Computed values

| Formula | Symmetry | Case | Functional | Remark | Result | lab value |
|---|---|---|---|---|---|---|
| CaGa4O7 | C2/c, no. 15 | ε_[100] = +1.6%, uniaxial | r²SCAN | - | lattice constant a 13.37 Å; lattice constant b 9.099 Å; lattice constant c 5.625 Å; density 4.341 g/cm³; mean distance to the nearest neighbour 1.874 Å; shortest distance from Ca to its first shell of neighbours 2.328 Å | - |
| NiCuAl2 | P4/mmm, no. 123 | +2% biaxial strain parallel to (001) | r²SCAN | - | lattice constant a 2.960 Å; lattice constant c 5.694 Å; density 5.864 g/cm³; mean distance to the nearest neighbour 2.515 Å; shortest distance from Al to its first shell of neighbours 2.497 Å; longest distance from Al to its first shell of neighbours 2.970 Å | - |
| ScPt2Cd | P4/mmm, no. 123 | pressurized to 5 GPa | r²SCAN | - | lattice constant a 3.390 Å; lattice constant c 5.873 Å; density 13.47 g/cm³; mean distance to the nearest neighbour 2.806 Å; shortest distance from Pt to its first shell of neighbours 2.800 Å; longest distance from Pt to its first shell of neighbours 2.976 Å | - |
| TlPbI3 (thallium lead triiodide) | Cmcm, no. 63 | - | r²SCAN | - | lattice constant a 4.662 Å; lattice constant b 15.23 Å; lattice constant c 11.90 Å; density 6.227 g/cm³; mean distance to the nearest neighbour 3.285 Å | a = 4.625, b = 14.885, c = 11.857 Å (diffraction, on the paper's own axes), density = 6.6 g/cm³ (measured density) |
| Rh2Ni3 | Immm, no. 71 | - | GGA-PBEsol | - | lattice constant a 2.601 Å; lattice constant b 3.510 Å; lattice constant c 12.81 Å; density 10.84 g/cm³; mean distance to the nearest neighbour 2.519 Å | - |
| MgFeSn2O6 | R3, no. 146 | - | r²SCAN | - | lattice constant a 5.296 Å; lattice constant c 14.15 Å; density 5.996 g/cm³; mean distance to the nearest neighbour 2.046 Å | - |
| RbNa5As2 | Immm, no. 71 | - | GGA-PBEsol | - | lattice constant a 4.957 Å; lattice constant b 8.933 Å; lattice constant c 11.31 Å; density 2.322 g/cm³; mean distance to the nearest neighbour 3.009 Å | - |
| NbTe4 (niobium tetratelluride) | P4/mcc, no. 124 | ε_[001] = +2.25%, uniaxial | r²SCAN | - | lattice constant a 6.573 Å; lattice constant c 7.095 Å; density 6.537 g/cm³; mean distance to the nearest neighbour 2.910 Å; shortest distance from Te to its first shell of neighbours 2.910 Å; longest distance from Te to its first shell of neighbours 2.970 Å | unstrained NbTe4 (P4/mcc): a = 6.362, c = 6.837 Å (diffraction) |
| B20 CoSi | P213 | - | r²SCAN | - | lattice constant a 4.383 Å; density 6.864 g/cm³; mean distance to the nearest neighbour 2.293 Å; shortest distance from Co to its first shell of neighbours 2.293 Å; longest distance from Co to its first shell of neighbours 2.696 Å | a = 4.447 Å (FeSi type (B20), X-ray diffraction), density = 6.6 g/cm³ (cubic) |
| Mn4PdNi | Amm2 | - | GGA-PBEsol | - | lattice constant a 3.952 Å; lattice constant b 2.531 Å; lattice constant c 13.23 Å; density 9.653 g/cm³; mean distance to the nearest neighbour 2.418 Å | - |
| Pd8SbP2 | C2/m, no. 12 | - | r²SCAN | - | lattice constant a 7.371 Å; lattice constant b 10.82 Å; lattice constant c 4.388 Å; density 10.16 g/cm³; mean distance to the nearest neighbour 2.410 Å; β of the conventional cell 104.8 ° | - |
| wurtz-kesterite Ag2ZnSiS4 | - | - | HSE06 | - | lattice constant a 6.438 Å; lattice constant b 6.599 Å; lattice constant c 10.20 Å; density 4.303 g/cm³; mean distance to the nearest neighbour 2.261 Å; β of the conventional cell 128.8 ° | density = 4.366 g/cm³ (monoclinic, calculated from X-ray cell) |
| CdZnTe2 | Amm2, no. 38 | - | r²SCAN | - | lattice constant a 5.638 Å; lattice constant b 5.731 Å; lattice constant c 6.918 Å; density 6.434 g/cm³; mean distance to the nearest neighbour 2.741 Å | - |
| In2SnS | Fdd2, no. 43 | - | r²SCAN | - | lattice constant a 8.817 Å; lattice constant b 8.818 Å; lattice constant c 12.79 Å; density 5.080 g/cm³; mean distance to the nearest neighbour 2.695 Å | - |
| Fe5B2Si | I4/mcm, no. 140 | pressurized to 6 GPa | GGA-PBEsol | - | lattice constant a 5.430 Å; lattice constant c 10.03 Å; density 7.388 g/cm³; mean distance to the nearest neighbour 2.080 Å; shortest distance from Fe to its first shell of neighbours 2.100 Å; longest distance from Fe to its first shell of neighbours 2.154 Å | Fe5B2Si (tetragonal Cr5B3 type, I4/mcm) at ambient pressure: a = 5.541, c = 10.339 Å (20 K, powder XRD) |
| NaCdI3 | R-3, no. 148 | +2% biaxial strain parallel to (0001) | HSE06 | - | lattice constant a 7.868 Å; lattice constant c 21.24 Å; density 4.516 g/cm³; mean distance to the nearest neighbour 3.043 Å; shortest distance from Cd to its first shell of neighbours 3.006 Å; longest distance from Cd to its first shell of neighbours 3.058 Å | - |
| Gd2Sc2O | P4/mmm | at 8 GPa | GGA-PBEsol | - | lattice constant a 4.798 Å; lattice constant c 4.159 Å; density 7.291 g/cm³; mean distance to the nearest neighbour 2.426 Å | - |
| Co4CuNiAl2 | Cmmm, no. 65 | - | GGA-PBEsol | - | lattice constant a 5.028 Å; lattice constant b 7.033 Å; lattice constant c 5.015 Å; density 7.715 g/cm³; mean distance to the nearest neighbour 2.482 Å | - |
| CrRhPd6 | P4/mmm | - | r²SCAN | doubtful | lattice constant a 5.467 Å; lattice constant c 3.935 Å; density 11.20 g/cm³; mean distance to the nearest neighbour 2.730 Å; shortest distance from Pd to its first shell of neighbours 2.727 Å; longest distance from Pd to its first shell of neighbours 2.762 Å | - |
| Si3W2C2N3 | R3m, no. 160 | pressurized to 16 GPa | GGA-PBEsol | - | lattice constant a 2.756 Å; lattice constant c 38.55 Å; density 10.18 g/cm³; mean distance to the nearest neighbour 1.964 Å | - |
| NbWMoSe6 | Cm, no. 8 | -3% biaxial strain parallel to (010) | r²SCAN+D3(BJ) | - | lattice constant a 12.51 Å; lattice constant b 3.403 Å; lattice constant c 9.765 Å; density 7.875 g/cm³; mean distance to the nearest neighbour 2.517 Å; shortest distance from Mo to its first shell of neighbours 2.516 Å | - |
| TiSOCl6 | P-1, no. 2 | pressurized to 1 GPa | r²SCAN+D3(BJ) | - | lattice constant a 5.965 Å; lattice constant b 7.398 Å; lattice constant c 10.57 Å; density 2.508 g/cm³; mean distance to the nearest neighbour 2.031 Å; shortest distance from Ti to its first shell of neighbours 2.183 Å | TiSOCl6 (P-1): a = 6.179, b = 7.675, c = 10.714 Å (140 K, X-ray diffraction, on the paper's own axes) |
| FePtPdNi5 | P4/mmm, no. 123 | - | GGA-PBEsol | - | lattice constant a 3.672 Å; lattice constant c 6.953 Å; density 11.53 g/cm³; mean distance to the nearest neighbour 2.481 Å | - |
| In3GaPAs3 | P3m1 | -0.75% biaxial strain in the (0001) plane | r²SCAN | - | lattice constant a 4.164 Å; lattice constant c 13.89 Å; density 5.336 g/cm³; mean distance to the nearest neighbour 2.537 Å; shortest distance from P to its first shell of neighbours 2.553 Å; longest distance from P to its first shell of neighbours 2.556 Å | - |